tin(IV) oxide [Fd-3m, #227] by PET-MAD-S 1.6 (machine-learned potential) => atomic volume 28.4 Å³/atom [expt.: SnO2 (P42/mnm): volume = 11.91 Å³/atom (diffraction)]